Simulation summary

1. NbCoAs (#62): r²SCAN maximum atomic magnetic moment μ<sub>max</sub> 0.84 μ_B, magnetization 0.23 T, abs((N_↑ − N_↓)/(N_↑ + N_↓)) at E<sub>F</sub> 6 %, energetic preference for ferromagnetism over the lowest-lying alternative ordering 23 meV per magnetic atom
2. aluminum arsenite (AlAsO<sub>3</sub>) (#62): HSE calculated band gap E<sub>g</sub> 4.89 eV
3. alpha-manganese orthosilicate, (100) face: r2SCAN+U surface energy 0.84 J/m2
4. Ni<sub>3</sub>InSn<sub>2</sub> (#191): r²SCAN bulk modulus K 125 GPa
5. wurtzite gallium phosphide: HSE calculated minimum direct band gap 2.20 eV [expt.: GaP (P63mc): band gap 2.19 eV (nanostructure, film, 10 K, photoluminescence excitation)]
6. tantalum hemicarbide (Ta<sub>2</sub>C) (#60): r²SCAN bulk modulus K 282 GPa
7. Sr<sub>2</sub>V<sub>3</sub>O<sub>9</sub> (#9): r2SCAN+U shear modulus 40 GPa, Young's modulus (Y) 104 GPa
8. Co<sub>9</sub>FeO<sub>20</sub> (#2): r2SCAN+U+rVV10 maximum atomic magnetic moment μ<sub>max</sub> 3.34 μ_B, magnetization 0.00 T, energetic preference for ferromagnetism over the lowest-lying alternative ordering -24 meV per magnetic atom
9. TlSe-type thallium indium disulfide: r2SCAN+rVV10 bulk modulus K 35 GPa
10. BaCa<sub>2</sub>Sb<sub>2</sub> (#164): AFQMC on cohesion (against r2SCAN+rVV10) auxiliary-field quantum Monte Carlo correction to the cohesive energy -0.29 eV per atom
11. Mg<sub>2</sub>Cd<sub>3</sub>TeS<sub>4</sub> (#36), (110) face: r²SCAN surface energy 0.46 J/m2
12. Zn(OH)2 (P212121), (012) surface: r2SCAN+rVV10 surface energy 0.78 J/m2
13. MnFe<sub>4</sub>Ge<sub>6</sub> (#5): r²SCAN density 7.20 g/cm^3, decomposition energy ΔE<sub>d</sub> (compound minus competing phases) 174 meV/atom, atomization energy per atom 4.00 eV per atom, total density of states (TDOS) at E<sub>F</sub> 0.21 per eV per atom
14. ZrSnF<sub>6</sub> (#13), (010) face: r2SCAN+rVV10 surface energy 0.23 J/m2
15. NaRhPb<sub>2</sub> (#63): revTPSS density 9.59 g/cm^3, total density of states (TDOS) at E<sub>F</sub> 0.54 per eV per atom
16. Na<sub>3</sub>PtO<sub>4</sub> (#13): r²SCAN density 5.89 g/cm^3, decomposition energy ΔE<sub>d</sub> (compound minus competing phases) 10 meV/atom, atomization energy per atom 3.82 eV per atom